At the PET-MAD-S 1.6 (machine-learned potential) level, Nb₂W₂Mo [No. 12] shows a shear modulus (Hill average) of 77.38 GPa and a Young's modulus (Hill average) of 202.0 GPa.

At the HSE06@PBE level, the (101) Bi₂O₂S surface [No. 139] (slab thickness = 7.4 Å) shows a computed band gap of 2.85 eV.

According to DFT-LDA, BiSbSeTe₂ [No. 12] (remark: doubtful: it includes the strain energy of another functional's geometry) has a formation energy of -0.25 eV/atom.

According to MACE-MPA-0 (machine-learned potential), GeO₂ [No. 182] has a volume of 18.3 Å³/atom. In the lab, GeO2 (P42/mnm) shows a volume of 9.20 Å³/atom (diffraction).

At the optB88-vdW level, BiRuO₃ [No. 161] (remark: doubtful) shows a density of states within about 0.4 eV of the Fermi level of 0.632 states/eV per atom.

At the DFT (PBE) level, AuAg₃In [No. 8] shows a volume of 19.3 Å³/atom.

At the r2SCAN meta-GGA level, a neutral H vacancy in alpha-MgH2 [P42/mnm] (48-atom cell) shows a mean outward shift of the defect site's first shell of neighbours of 0.006 Å and a largest shift of a host atom of 0.026 Å.

According to revPBE, NiAg [No. 187] (remark: doubtful) has a net magnetic moment of 0.19 μB/atom.

At the DFT (PBE) level, a neutral Cr-on-Ca antisite (Cr(Ca)) in CaCrO₄ [No. 141] (supercell of 36 atoms) shows a mean outward shift of the defect site's first shell of neighbours of -0.022 Å and a largest shift of a host atom of 0.378 Å.

At the optB88-vdW level, Ni3Sn4 [C2/m] shows a density of states within about 0.2 eV of the Fermi level of 0.465 states/eV per atom.

At the DFT-LDA level, the (100) beta-InGaO₃ surface (slab thickness = 12.7 Å) shows an ionization energy of 7.07 eV.

According to HSE06 hybrid DFT, the (001) surface plane of galena (PbS) [No. 225] (slab thickness = 15.0 Å) has an electron affinity of 3.39 eV. As measured, PbS (Fm-3m) has an electron affinity of 4.6 eV (300 K).

According to HSE06 hybrid DFT, a nanosheet of AlCl₃ [No. 12] (1 layer thick) has an ionization energy of 8.87 eV.

According to DFT (PBE), Sb on the Ge site (Sb(Ge)) (site 3 of 4) in Ge₂Si [No. 2] (1 out of 16) has a lattice constant a of 4.065 Å, a lattice constant b of 7.001 Å, a lattice constant c of 10.65 Å, a mean distance from the doped site to its 4 nearest neighbours of 2.651 Å and a change in volume per atom of 3.245 %.

According to TPSS, MgZnO₂ [No. 156] (remark: doubtful: it includes the strain energy of another functional's geometry) has a formation energy of -2.07 eV/atom.

According to HSE06 hybrid DFT, the (101̄0) 2H-SiC surface (slab thickness 16.0 Å, H-passivated) has an ionization energy of 5.52 eV.

According to GFN1-xTB (tight binding), In₂Al₂P₃As [No. 35] has an elastic Debye temperature of 281.9 K.

According to r2SCANh, YScInN₃ [No. 156] (remark: doubtful: the step to a band edge, which was taken from another method's bands, may not hold here) has a computed widest gap near the Fermi level of 1.980 eV and a computed gap between filled and empty levels of 1.980 eV.

At the DFT (PBEsol) level, a neutral missing N atom (v(N)) (next to 3 Al and 1 In) in InAlN₂ [No. 156] (supercell of 36 atoms) (remark: doubtful) shows a net spin moment of the cell of 0.397 μB and a largest spin moment on one atom of 0.012 μB.

According to DFT (PBE), the (10-10) surface of Pb3STe2 [P-3m1] (15.6 Å film) has an electron affinity of 3.99 eV.

According to HSE06@PBE, the (001) rocksalt PbSe surface [No. 225] (slab thickness = 12.2 Å) has an electron affinity of 3.38 eV. When PbSe (Fm-3m) is measured, the electron affinity is 4.2 eV.

At the DFT (PBE) level, the (010) surface of PtNiGeSi [Pmn21] (10.8 Å film) shows a density of states at the Fermi level of 0.348 states/eV per atom.

According to r2SCAN meta-GGA, Si on the As site (Si(As)) in ThCr2Si2-type BaRh₂As₂ (1 out of 10) has a substitution energy of -0.04 eV.

According to DFT-LDA, the (112̄0) SnGe surface [No. 156] (slab thickness 4.3 Å, H-passivated) has a computed band gap of 1.40 eV.

According to PBE+D3(BJ), Si3GeC2O4 [C2] has a volume of 11.1 Å³/atom.

According to PBE+D3(BJ), Sb₄Se₃Te₃ [No. 12] has a formation energy of -0.18 eV/atom.

At the DFT (PBEsol) level, Al on the Si site (Al(Si)) (site 4 of 5) in SnSi₅ [No. 164] (1 out of 30) shows a density of states within about 0.4 eV of the Fermi level of 0.115 states/eV per atom.

At the DFT-LDA level, Ni₃Te₄ [No. 12] (remark: doubtful: it includes the strain energy of another functional's geometry) shows a formation energy of -0.20 eV/atom.

At the DFT (PBEsol) level, the (112̄0) A-La₂O₃ surface (slab thickness = 5.9 Å) shows a computed smallest direct gap of 2.530 eV. Experimentally, La2O3 (C-form, Ia-3) has an optical gap of 5.6 eV (film, onset of strong absorption, UV absorption edge).

According to AM05, the (110) TaTiC₂ surface [No. 123] (slab thickness = 8.8 Å) (remark: doubtful: it includes the strain energy of another functional's geometry) has a surface energy of 1.79 J/m2.

According to DFT-LDA, a nanosheet of coccinite (HgI₂) (5-layer) has a computed band gap of 1.14 eV. Experimentally, bulk HgI2 (tetragonal (red), P42/nmc) has a band gap of 2.1 eV (single crystal).

At the PBE+D3(BJ) level, a neutral Se interstitial (Seᵢ) in Zn₂SeTe [No. 156] (supercell of 36 atoms) shows a computed widest gap near the Fermi level of 0.798 eV and a computed gap between filled and empty levels of 0.798 eV. Experiment gives undoped ZnSe0.5Te0.5 (alloy, F-43m) a band gap of 2.3 eV.